First-principles data

According to r2SCAN+SOC, the (110) surface of Ba4Sr3Ca2 in C2/m (12.5 Å film) has a work function of 2.47 eV. According to BEEF-vdW, Ni₂Co₂RuFe₃ in Fmm2, orthorhombic (remark: doubtful: it includes the strain energy of another functional's geometry) has an energy of formation of 0.09 eV per atom. According to MACE-MPA-0 (machine-learned potential), Bi₂NbCaO₈ in Cmmm, orthorhombic has a volume of 14.4 Å³ per atom. At the DFT (r2SCAN) level, V_O⁰ (site 1 of 3) in ferrous sulphate (FeSO₄) in Pmn2₁, orthorhombic (24-atom supercell) (remark: not the ground state) shows a net spin moment of the cell of 16 μB and a largest spin moment on one atom of 3.583 μB. At the SevenNet-0 (machine-learned potential) level, Fe12SiGe3 in Pm-3m shows a bulk modulus of 159 GPa. At the DFT (r2SCAN) level, Ge_Al (next to 2 Co, 2 Ni and 4 Pt) in Al₆Ni₂Pt₃Co in C2/m, monoclinic (1 out of 12) (remark: not the ground state) shows a lattice constant a of 7.264 Å, a lattice constant b of 12.70 Å, a lattice constant c of 4.239 Å, a mean distance from the doped site to its 8 nearest neighbours of 2.565 Å and a change in volume per atom of 0.459 %. At the SevenNet-l3i5 (machine-learned potential) level, InYN₂ in Pmmm, orthorhombic shows a bulk modulus of 158 GPa. At the r2SCAN+SOC level, Pt_Cu (site 3 of 3) in Cu₅Pd₆V in C2/m, monoclinic (1 out of 15) shows a density of states within about 0.4 eV of the Fermi level of 0.613 states/eV per atom. Measurements on undoped NiMoO4 (monoclinic alpha-NiMoO4, C2/m) find a band gap of 2.35 eV (powder, UV-Vis absorption). According to PBE0-1/3, Mg substituting for Mo (site 1 of 2) in alpha-NiMoO4 in C2/m (1 in 4) has a calculated widest gap near the Fermi level of 1.836 eV, a calculated gap between filled and empty levels of 1.836 eV, a net spin moment of the cell of 6 μB and a largest spin moment on one atom of 1.735 μB. According to HISS, Sn substituting for Bi in Sc4ZrNi2Bi in Fmmm (1 in 4) has a density of states within about 0.4 eV of the Fermi level of 0.637 states/eV per atom. At the DFT (r2SCAN) level, Nb substituting for In in chalcopyrite AgInSe2 in I-42d (1 in 8) shows a net spin moment of the cell of 1.926 μB and a largest spin moment on one atom of 1.259 μB. According to DFT (PBEsol), TlZn₂AgS₄ in I-42m, tetragonal has a mean electron mass of 0.07 electron masses. At the DFT (r2SCAN) level, In_Sn in SnNiY in P31m, trigonal (1 out of 9) shows a lattice constant a of 7.256 Å, a lattice constant c of 3.917 Å, a mean distance from the doped site to its 4 nearest neighbours of 2.759 Å and a change in volume per atom of 0.047 %. According to DFT (r2SCAN), the (100) surface of Pb2CdS3 in Immm (4.0 Å film) has a calculated smallest direct gap of 2.437 eV. According to optB88-vdW, substitutional Bi on the Al site in B2 IrAl (sublattice concentration 1/16) has a density of states within about 0.4 eV of the Fermi level of 0.508 states/eV per atom. According to MGGAC, the (0001) surface of Ru₃Cr in P6₃/mmc, hexagonal (6.3 Å slab) (remark: doubtful) has a density of states within about 0.2 eV of the Fermi level of 0.822 states/eV per atom, a spin polarisation near the Fermi level of 3.67 % and a largest spin moment on one atom of 3.075 μB. At the MS2 level, Fe₆WMoSi₄ in I4/mmm, tetragonal (remark: doubtful: it includes the strain energy of another functional's geometry) shows an energy of formation of -0.21 eV per atom. According to optB88-vdW, the (110) surface of Heusler SnPd₂Hf (6.9 Å slab) has a calculated band gap of 0.00 eV. In experiments on Ba3V2O8 (R-3m), the optical gap is 3.57 eV (powder, diffuse reflectance edge). At the DD-PBE0 level, Ba3V2O8 in R-3m shows a calculated widest gap near the Fermi level of 6.133 eV and a calculated gap between filled and empty levels of 6.133 eV. According to DFT (PBEsol), GaIn₃Pt₄ in Fmmm, orthorhombic has a density of states within about 0.4 eV of the Fermi level of 0.397 states/eV per atom. According to DFT (r2SCAN), Al_As (site 2 of 2) in Ca₈As₅S in I-4, tetragonal (1 out of 10) has a substitution energy of 2.50 eV. At the SCAN+rVV10 level, V_C⁰ (next to 2 Si and 2 Ti) in TiSiC₂ in P-4m2, tetragonal (vs. pure elements, 32 atoms/cell) (remark: doubtful: it includes the strain energy of another functional's geometry) shows a defect formation energy of 1.96 eV. According to DFT (r2SCAN), Zr_Y in ScYCS in R3m, rhombohedral (1 out of 13) has a lattice constant a of 3.581 Å, a lattice constant c of 18.34 Å, a mean distance from the doped site to its 6 nearest neighbours of 2.542 Å and a change in volume per atom of -0.883 %. At the r2SCAN+SOC level, the (110) surface of BaSr2Zn in P4mm (5.7 Å film) shows a density of states within about 0.2 eV of the Fermi level of 1.093 states/eV per atom.